With PET-MAD-S 1.6 (machine-learned potential), we obtain for CuPt-ordered InGaSb2 in R3m (remark: without LO-TO splitting) a maximum zone-center phonon frequency (no LO-TO splitting) of 204 cm⁻¹. With DFT-PBEsol, we obtain for TaN in P63/mmc an atomic volume of 10.6 Å³/atom. Experiment gives it a volume of 9.89 Å³/atom (diffraction). With DFT-PBEsol, we obtain for cubic GeNiSi in F-43m, cubic an average DOS within approximately ±0.2 eV of the Fermi level of 0.327 states/eV per atom and a mean Fermi velocity ⟨vF⟩ of 7.558 10⁵ m/s. Calculations on trigonal ZnCd₂MgS₄ in P3m1, trigonal (uniaxial strain ε = -3.6% along [11-20]) with DFT-PBEsol yield a mean transverse normal strain of 1.185 %.